Computed values

PBE0@PBE predicts that tetragonal CdCl₂ (cadmium(II) chloride) (space group P4̄m2) has a calculated band gap Eg of 5.01 eV. When CdCl2 (R-3m) is measured, the band gap is 6.4 eV (single crystal, near-normal-incidence reflectance).
HSE06@PBE predicts that tetragonal Hf₂SeSF₄ (space group P4/mmm) (+5.4% shear strain between [001] and [110]) has a calculated band gap Eg of 2.17 eV.